According to r²SCAN, neutral interstitial Sb in orthorhombic AuCuSb (space group Pmm2) (24-atom supercell, referenced to the pure elements) (remark: doubtful: it includes the strain energy of another functional's geometry) has a defect formation energy of 3.3 eV. According to PET-OMat-S (machine-learned potential), PtAg (space group P-6m2) has an energy of formation of 0.0 eV per atom. At the r²SCAN level, orthorhombic GeRuS (space group Pmn2_1) shows a lattice constant a of 2.969 Å, a lattice constant b of 5.310 Å and a lattice constant c of 6.065 Å. According to GGA-PBEsol, the (110) surface plane of tetragonal CdCoGeNi (space group P4mm) (film 8.0 angstroms in thickness) has a density of states within about 0.2 eV of the Fermi level of 0.673 states/eV per atom. At the r2SCAN+D3(BJ) level, Ag5AuInSn (space group I212121) (remark: doubtful: it includes the strain energy of another functional's geometry) shows an energy of mixing from Ag6InSn and Au6InSn in the P4/mmm structure of -20.06 meV/atom. At the GGA-PBE level, the (10-10) surface of Nb2C (space group P-3m1) (5.4 Å film) shows a density of states within about 0.2 eV of the Fermi level of 1.041 states/eV per atom. At the GGA-PBE level, tetragonal Al4Ni (space group I4/m) shows a lattice constant a of 6.158 Å, a lattice constant c of 3.871 Å, a density of 3.770 g/cm³, a mean distance to the nearest neighbour of 2.694 Å and a shortest distance between two atoms of 2.684 Å. At the GGA-PBEsol level, the (010) surface of PtPdGe2 (space group Pmn21) (11.4 Å film) shows a density of states within about 0.2 eV of the Fermi level of 0.318 states/eV per atom. At the GGA-PBEsol level, PdSe2 (space group Pa-3) shows a lattice constant a of 6.152 Å. At the HSE level, the (110) surface plane of tetragonal AlN2Sc (space group P4/mmm) (film 15.0 angstroms in thickness) shows a computed band gap of 2.3 eV. At the GGA-PBEsol level, neutral Si on the N site in willemite-II N4Si3 (periodic cell with 28 atoms) shows a mean outward shift of the defect site's first shell of neighbours of 0.327 Å and a largest shift of a host atom of 0.328 Å. According to r2SCAN+rVV10, a 2D form of rhombohedral GaInSe2 (space group R3m) (3-layer-thick film) (remark: doubtful) has an ionization potential of 5.3 eV. At the GGA-PBEsol level, a 2D form of 2H-S2Ta (1 layer thick) (remark: doubtful: it includes the strain energy of another functional's geometry) shows an energy of formation of -1.1 eV per atom. At the LAK level, rhombohedral InO3Ti (space group R3c) shows a net moment of 0.2 μB per atom. According to GGA-PBE, a neutral Rh vacancy in RhCoAl2 (space group P4/mmm) (32-atom cell) has a density of states within about 0.4 eV of the Fermi level of 0.394 states/eV per atom, a spin polarisation near the Fermi level of 14.94 %, a net spin moment of the cell of 2.403 μB and a largest spin moment on one atom of 0.412 μB. According to GGA-PBE, a 2D form of Hf3SSe2Te3 has a lattice constant a of 3.846 Å, a lattice constant b of 19.98 Å and a height between the outermost atoms of 3.396 Å. According to RPBE, tetragonal O2Rh (space group P4_2/mnm) has an energy of formation of -0.7 eV per atom. Measurements on it find a formation enthalpy of -244.9 kJ/mol (powder, 298.15 K, solid-state EMF cell). According to GGA-PBEsol, Al substituting for Ni in ScNi2 (space group Fd-3m) (1 in 16) has a lattice constant a of 6.853 Å, a mean distance from the doped site to its 6 nearest neighbours of 2.411 Å and a change in volume per atom of 1.684 %. At the MS2 level, a 2D form of ReS2Se2V (remark: doubtful: it includes the strain energy of another functional's geometry) shows an energy of formation of -0.7 eV per atom. At the GGA-PBE level, orthorhombic PdPtSi2 (space group Pmn2_1) shows an energy of formation of -0.6 eV per atom. At the GGA-PBEsol level, the (010) surface plane of rammelsbergite (As2Ni) (film 14.4 angstroms in thickness) shows a surface energy of 1.2 J/m². At the GGA-PBEsol level, the (0001) surface plane of hexagonal IrMn3 (space group P6_3/mmc) (film 6.0 angstroms in thickness) (remark: doubtful) shows a surface energy of 3.2 J/m². According to DFT-LDA, a neutral Mo vacancy in MoGeSi (space group I4mm) (27-atom cell, from the pure elements) has a defect formation energy of 3.2 eV. According to r²SCAN, monoclinic Al2As3In4P3 (space group Cm) has a hole mass (harmonic mean over directions) of 0.192 m_e.